Simulation summary

MgCu$_5$ [P6/mmm] | hybrid DFT (HSE06) | density of states within about 0.2 eV of the Fermi level: 0.262 states/eV per atom | shear modulus (Hill average): 37.97 GPa | Young's modulus (Hill average): 100.7 GPa | elastic constant C11: 143.4 GPa | elastic constant C12: 75.13 GPa | elastic constant C13: 59.99 GPa
TiNbWN3 [Cm] | DFT (LDA) | density of states within about 0.2 eV of the Fermi level: 0.140 states/eV per atom
LiNbO3-type zinc metatitanate, [0001] axis strained uniaxially by -1.5% | DFT (PBEsol) | volume: 10.1 Å³ per atom
CaNbNO2 [P4mm] | PBEsol+DMFT | theoretical band gap: 2.50 eV; vs experiment: CaNbNO2 (Pnma): optical gap 1.9 eV (powder, diffuse reflectance onset)
Pb$_5$Se$_4$Te [I4/mmm] | DFT (PBEsol) | formation energy: -0.49 eV per atom
magnesium antimonate [P$\bar{3}$1m] | DFT (r2SCAN) | volume: 11.7 Å³ per atom; vs experiment: MgSb2O6 (P42/mnm): volume 10.97 Å³/atom (diffraction)
hcp cadmium, external pressure of 6 GPa | r²SCAN+SOC | volume: 19.6 Å³ per atom; vs experiment: Cd (P63/mmc) at ambient pressure: volume 21.59 Å³/atom (diffraction)
BaAgO2 [P4/mmm] | OFR2 | density of states within about 0.2 eV of the Fermi level: 0.158 states/eV per atom | mean Fermi velocity: 8.276 10⁵ m/s
wurtsalt ZnZrN$_2$ [P3m1], external pressure of 2.5 GPa | DFT (r2SCAN) | lattice constant a: 3.268 Å | lattice constant c: 5.259 Å | density: 6.303 g/cm³ | mean distance to the nearest neighbour: 2.029 Å | shortest distance from N to its first shell of neighbours: 1.930 Å | longest distance from N to its first shell of neighbours: 2.325 Å
HgZn$_3$SeTe$_3$ [R3m], external pressure of 2 GPa | evGW0@r²SCAN | theoretical band gap: 0.88 eV
Ga$_4$N$_2$PAs [R3m] | MACE-MPA-0 (machine-learned potential) | volume: 16.7 Å³ per atom
BaSr$_2$CaO$_4$ [P4/mmm] | r²SCAN+D3(BJ)-ATM | mean electronic relative permittivity: 3.643 | long-wavelength refractive index (mean over directions): 1.909 | birefringence (extraordinary less ordinary index): 0.001
CrMo$_2$Ru$_6$Si$_3$ [Immm] | DFT (r2SCAN) (remark: doubtful: it relaxed to a cell whose proportions differ from the given one's by over 8%; without LO-TO splitting) | highest zone-center phonon: 307 cm⁻¹
rock-salt barium telluride, -1.5% isotropic strain within the (110) plane | rev-vdW-DF2 (remark: without LO-TO splitting) | highest zone-center phonon: 107 cm⁻¹
La$_2$InGaO$_6$ [R$\bar{3}$] | PBEsol+SOC | theoretical smallest direct gap: 3.393 eV
LiNi$_2$P$_2$ [Fmmm] | DFT (PBEsol) | density of states within about 0.4 eV of the Fermi level: 0.500 states/eV per atom
Zr2BiSb [R3m] | AM05 | density of states within about 0.2 eV of the Fermi level: 0.319 states/eV per atom | mean Fermi velocity: 2.930 10⁵ m/s
LaYPtGe [Amm2] | optB86b-vdW | formation energy: -1.04 eV per atom
sodium aurate [Cmcm] | DFT (PBEsol) | formation energy: -0.81 eV per atom
ZrTi5O6 [P-62m] | DFT (r2SCAN) | density of states within about 0.4 eV of the Fermi level: 0.197 states/eV per atom | highest zone-centre vibration of the computed cell: 597.5 cm⁻¹ | energy of mixing from TiO and ZrO in the P-62m structure: 26.94 meV/atom
Si2GeSn [Cm] | hybrid DFT (HSE06) | density of states within about 0.2 eV of the Fermi level: 0.294 states/eV per atom | mean Fermi velocity: 9.592 10⁵ m/s
LiAgGa$_2$Te$_4$ [I$\bar{4}$] | DFT (r2SCAN) | formation energy: -0.54 eV per atom
In$_4$GaN$_5$ [Imm2] | PET-OMat-S (machine-learned potential) (remark: without LO-TO splitting) | highest zone-center phonon: 589 cm⁻¹
Nb$_4$C$_3$N [Cmmm] | DFT (PBEsol) | volume: 10.9 Å³ per atom